We ran HSE06 hybrid DFT on SrPbF6 (R-3, #148) and found that its calculated smallest direct gap is 5.048 eV.
We ran HSE12 on MgBe3Ge4P8 (C2, #5) and found that its calculated smallest direct gap is 2.088 eV.
When Hf4Fe4Cu2Rh2AlIn3 (Fmm2) (+1% biaxial strain in the (001) plane, other dimensions held) is calculated with HSE12s, the calculated bandgap is 0.0 eV.
When In2Au4SbBi (Cmme, #67) is calculated with PET-MAD-S 1.6 (machine-learned potential), the polycrystalline shear modulus in the Voigt-Reuss-Hill approximation is 10.72 GPa, the Young's modulus (Voigt–Reuss–Hill average) is 30.74 GPa, the highest zone-center phonon frequency of the computed cell is 140.4 cm-1, the ΔE relative to the Fmmm configuration is -0.335 meV/atom, the polycrystalline Poisson's ratio ν (Hill average) is 0.434 and the longitudinal wave velocity of the polycrystalline aggregate is 2.779 km s⁻¹.
We ran rVV10 on C7H4I2Se (P21/m, #11) and found that its me* is 1.52 m0.
When C20H10N2 (P-1, #2) (at 2 GPa) is calculated with PET-OMat-S+D3(BJ) (machine-learned potential) (remark: without LO-TO splitting), the ω_max(Γ) is 3189 cm-1.
When Ta3N5 (Cmcm, #63) (-1.5% uniaxial strain along [100]) is calculated with DFT-LDA, the calculated smallest direct gap is 1.377 eV.
We ran PET-OMAD-S (machine-learned potential) on ordered Cd0.375Zn0.625Se0.5Te0.5 (R3m, #160) (-2.25% uniaxial strain along [0001]) and found that its E(ε) − E(0) is 3.151 meV/atom and its uniaxial stress (tension positive) is -1.646 GPa.
We ran DFT (PBEsol) on Nb11Mo (Immm, #71) (on the lattice of V11Mo) and found that its average DOS within approximately ±0.4 eV of the Fermi level is 0.834 states/eV per atom.
We ran r2SCAN meta-GGA on Rb2NbVS4 (P-6m2, #187) and found that its c44 is 43.27 GPa, its polycrystalline Poisson's ratio ν (Hill average) is 0.231, its longitudinal wave velocity of the polycrystalline aggregate is 5.525 km s⁻¹, its S-wave velocity of the polycrystalline material is 3.266 km s⁻¹ and its Debye temperature derived from elastic moduli is 393.4 K.
We ran optB88-vdW on tetragonal MgF2 and found that its average volume per atom is 11 A^3/atom. As measured, it has a volume of 10.73 Å³/atom (diffraction).
We ran HISS on W3Co2Al3 (P-62m) (+1.2% biaxial strain in the (11-20) plane) and found that its average volume per atom is 14 A^3/atom.